Computed values

With r2SCAN+D4, we obtain for BiSI [#12] an average volume per atom of 32.0 Å³/atom. In the lab, BiSI (Pnma) shows a volume of 29.62 Å³/atom (diffraction).